Calculated properties

r2SCAN+rVV10 run on rhombohedral In₂Cd₂S₅ (space group R3m) finished: magnetic moment per atom = 0.0 μB per atom
r2SCAN+D4 run on Sb2OSe2 (space group C2/m) finished: magnetic moment per atom = 0.0 μB per atom
HSE run on rhombohedral MgSiB₂O₆ (space group R3̄) finished: calculated minimum direct band gap = 8.05 eV
r²SCAN run on monoclinic Zr₃₀Hf₆C₃₆O (space group Pm), treated as non-magnetic finished: average volume per atom = 13 A^3/atom
HSE run on LaTaON2 (space group Fmmm) finished: calculated minimum direct band gap = 1.67 eV [observed: LaTaON2 (alloy, Imma): band gap 2.0 eV (optical measurement)]
r²SCAN run on tetragonal ZnPd₆Ta(111) surface (space group P4/mmm) finished: surface energy γ = 1.9 J m⁻²
r²SCAN run on hexagonal CAs (space group P6₃/mmc), treated as non-magnetic finished: enthalpy of formation = 0.6 eV atom⁻¹
r²SCAN run on cubic GaAu₃Li (space group P2₁3) finished: magnetic moment per atom = 0.0 μB per atom
r²SCAN run on tetragonal AlTcZr₂ (space group P4/mmm) finished: average volume per atom = 19 A^3/atom
a fit to the RPA's screening (on r2SCAN's bands) run on thortveitite (Sc2Si2O7) (space group C2/m) finished: inverse screening radius = 1.44 Å⁻¹
r²SCAN run on tetragonal VNb₂O₆ (space group P4₂/mnm), neutral missing O atom finished: vacancy-induced change in total magnetic moment = 0.00 Bohr magnetons
r²SCAN run on orthorhombic AuRh₃La₆(100) surface (space group Amm2) finished: surface energy γ = 0.6 J m⁻²
r²SCAN run on trigonal Sn₂AgNi(011̄1) surface (space group P3̄m1), treated as non-magnetic finished: WF = 4.3 eV
r2SCAN+rVV10 run on tetragonal RuCeAsN (space group P4/nmm) finished: magnetic moment per atom = 0.0 μB per atom
r²SCAN run on monoclinic Gd₂CaTe₄ (space group P2/m) finished: largest atom-resolved magnetic moment = 7.03 Bohr magnetons, magnetization = 0.00 T, ferromagnetic stabilization energy relative to the lowest competing magnetic order = -1 meV per magnetic atom
r²SCAN run on PmS2 (space group P21/c) finished: average volume per atom = 22 A^3/atom